Simulation summary

HSE06 gives Fe2PdCo6 (space group C2/m) a magnetic moment of 2.0 μB per atom. PBEsol predicts that a (110) film of La2Sc (about 10 Å thick, with Ce for the outermost La) has a work function of 3.1 eV. PET-OMat-S (machine-learned potential) gives a neutral N vacancy in TaNbN2 (space group P-62m) (36-atom cell, from the pure elements) a formation energy of 3.8 eV. HSE06 predicts that a (11-20) slab of hexagonal NiCo₂Ru (space group #187) (5.1 Å thick) has a theoretical band gap of 0.0 eV. r2SCAN predicts that a (0001) slab of hexagonal ZrHf₃Mg₃ (space group #176) (12.3 Å thick) has a surface energy of 1.4 J/m². As measured, undoped CuSiO3 (dehydrated dioptase, R-3) has a band gap of 3.52 eV (powder, 300 K, UV-VIS reflectance). r2SCAN+rVV10 predicts that Ag substituting for Cu in CuSiO3 (space group Pmma) (1 in 8) (remark: not the ground state) has a theoretical widest gap near the Fermi level of 1.351 eV and a theoretical gap between filled and empty levels of 1.133 eV. In the lab, undoped InSe (P63/mmc) shows a band gap of 1.34 eV (single crystal, 17 K, optical absorption edge). HSE06 gives Ta substituting for Se in beta-InSe (space group P63/mmc) (1 in 16) a theoretical widest gap near the Fermi level of 0.419 eV, a theoretical gap between filled and empty levels of 0.022 eV, a net spin moment of the cell of 1 μB and a largest spin moment on one atom of 0.419 μB. r2SCAN predicts that Au on the Pb site in hexagonal PbRbAs (space group #186) (1 out of 8) has a lattice constant a of 4.344 Å, a lattice constant c of 12.92 Å, a mean distance from the doped site to its 3 nearest neighbours of 2.530 Å and a change in volume per atom of -1.247 %. r2SCAN predicts that In on the Al site (next to 4 Al and 12 Fe) in trigonal Al₃Fe₈Sc (space group #156) (1 out of 9) has a density of states within about 0.4 eV of the Fermi level of 0.661 states/eV per atom, a spin polarisation near the Fermi level of -31.99 %, a net spin moment of the cell of 55.13 μB and a largest spin moment on one atom of 2.588 μB. HSE06 predicts that tetragonal VTi₂CN₂ (space group #139) has a density of states within about 0.4 eV of the Fermi level of 0.299 states/eV per atom. PBEsol predicts that monoclinic SnPd₆Te₂ (space group #8) has a density of states within about 0.4 eV of the Fermi level of 0.452 states/eV per atom. WC predicts that triclinic ordered Hf₀.₂₅Zr₀.₇₅Se₂ (space group #1) has a hole mass (harmonic mean over directions) of 0.273 m_e and an energy of mixing from ZrSe2 and HfSe2 in the Pca21 structure of 0.256 meV/atom.